Simulation summary

RuIr2NbO8 [#65] by DFT (LDA) → average volume per atom 10.8 A^3/atom
InAlSe3 [P63/mmc] by PBE+SOC (remark: doubtful) → density of states within about 0.2 eV of the Fermi energy 0.018 states/eV per atom
Na2MgCd [#194] by DFT-PBE → density of states within about 0.2 eV of the Fermi energy 0.506 states/eV per atom, modulus of rigidity (Hill average) 8.46 GPa, Young's modulus (Voigt–Reuss–Hill average) 22.22 GPa, elastic stiffness constant C11 38.42 GPa, elastic stiffness constant C12 18.97 GPa, elastic stiffness constant C13 10.38 GPa
LiAlSe2 [R-3m] by GW (G0W0@PBE) → calculated band-gap energy 2.55 eV; vs measured: LiAlSe2 (Pna21): band gap 3.6 eV (powder, optical band gap)
pyrite-type RuS2 by DFT-PBEsol → average volume per atom 14.5 A^3/atom; vs measured: volume 14.72 Å³/atom (diffraction)
Al5PAs3Sb [Imm2], +2.4% biaxial strain in the (001) plane, other dimensions held by PET-OMat-S (machine-learned potential) → strain energy Es 12.20 meV/atom, direction-averaged in-plane stress σip (positive for tension) 3.190 GPa
CuAu-type NiPt by DFT-PBE → density of states within about 0.2 eV of the Fermi energy 1.477 states/eV per atom, mean Fermi speed 3.224 10⁵ m/s, degree of spin polarisation around EF -55.07 %, maximum site-projected spin moment 0.737 μB, energy difference ΔE with respect to the P2 phase -34.74 meV/atom; vs measured: Ni0.5Pt0.5 (alloy, Fm-3m): ordered moment 0.28 μB (for Ni, magnetic diffuse neutron scattering)
MoTiN2 [#166] by PET-OMat-S (machine-learned potential) → minimum optical phonon frequency ω_min at the Γ point (imaginary modes negative) -122.7 cm^-1
Li [#229], input structure in space group I-43d by DFT (r2SCAN) → density of states within about 0.4 eV of the Fermi energy 0.435 states/eV per atom, total energy with respect to the body-centered cubic phase -0.29 meV/atom
HgZnCl4, sheet, +0.75% uniaxial strain in its plane, at right angles to a shortest lattice vector by revPBE → E_vac − E_VBM 7.50 eV
Si5C4Ge [#44], under biaxial strain of -0.75% in the (001) plane by DFT (r2SCAN) → calculated band-gap energy 0.00 eV
HfMn6Ge6 [P6/mmm] by DFT-PBEsol → average volume per atom 13.5 A^3/atom
WSeTe, two-dimensional crystal, +2.4% in-plane biaxial strain by DFT (LDA) (remark: doubtful) → conduction band minimum below the vacuum level 4.37 eV
LiCaHSiO4 [#4] by PBE+D3(BJ) → calculated band-gap energy 5.04 eV
RuAl2 [I4/mmm] by DFT-PBE → minimum optical phonon frequency ω_min at the Γ point (imaginary modes negative) 252.8 cm^-1
Sc2InN3 [#123] by HSEsol (remark: doubtful: the step to a band edge, which was taken from another method's bands, may not hold here) → calculated band-gap energy 1.19 eV